Calculated properties

1. Fe8Ag (space group I4/mmm): EAM (force field) V/N 12 Å^3/atom
2. Ba3Ta2CrO9 (space group P-3m1): MACE-MPA-0 (machine-learned potential) V/N 14 Å^3/atom
3. Ti5Mo4 (space group P-3m1), -2.4% biaxial strain in the (10-10) plane: HSE06 V/N 16 Å^3/atom
4. Ti3Ru2Cu (space group P4/mmm), +0.8% uniaxial strain along [001]: r²SCAN V/N 14 Å^3/atom
5. Hf2TlC (space group P63/mmc): OFR2 V/N 17 Å^3/atom
6. Mn3Al2Si (space group Cmmm): rVV10 V/N 13 Å^3/atom
7. Sr2CdZnO2S2 (space group P3m1): LDA V/N 19 Å^3/atom
8. BaSrAu3 (space group Amm2), at 6 GPa: r²SCAN V/N 26 Å^3/atom
9. Sr3Ni2O5 (space group Cmmm): GGA-PBEsol (remark: doubtful) V/N 13 Å^3/atom
10. RuWPtAl (space group F-43m): r²SCAN V/N 15 Å^3/atom
11. RhCu4Al5 (space group C2/m): HSE06 V/N 14 Å^3/atom
12. MgCuPI (space group Pmm2): GGA-PBEsol V/N 25 Å^3/atom
13. Sb2B2P3As (space group P3m1): PET-MAD-S 1.6 (machine-learned potential) V/N 19 Å^3/atom
14. CaZr2Pt3 (space group P4/mmm): PET-OMat-S (machine-learned potential) V/N 20 Å^3/atom
15. Y2CoNi3Si4 (space group P-4m2), +1.5% biaxial strain in the (100) plane: PET-OMat-S (machine-learned potential) V/N 15 Å^3/atom
16. SrMoPO2 (space group P4/mmm): SOGGA V/N 15 Å^3/atom
17. Na2ScTiSe4 (space group P2/m): r²SCAN V/N 22 Å^3/atom
18. GeH3Cl (space group Cmc21), at 1 GPa: MACE-MPA-0+D3(BJ) (machine-learned potential) V/N 16 Å^3/atom
19. 2H delafossite CuCrO2: GGA-PBEsol V/N 11 Å^3/atom [experiment: volume = 10.92 Å³/atom (diffraction)]
20. AgAlSe2 (space group P3m1): r²SCAN V/N 21 Å^3/atom [experiment: AgAlSe2 (I-42d): volume = 23.83 Å³/atom (diffraction)]
21. Mn5Fe (space group Cm), +0.8% biaxial strain in the (100) plane: PET-OMat-S (machine-learned potential) V/N 11 Å^3/atom
22. CaMoO4 (space group I41/a), at 16 GPa: HSE06 V/N 11 Å^3/atom [experiment: CaMoO4 (I41/a) at ambient pressure: volume = 12.98 Å³/atom (diffraction)]
23. Cd4ZnO5 (space group R3m), at 8 GPa: GGA-PBEsol V/N 14 Å^3/atom
24. W2MoCo3 (space group Pmm2), at 6 GPa: PET-OMAD-S (machine-learned potential) V/N 13 Å^3/atom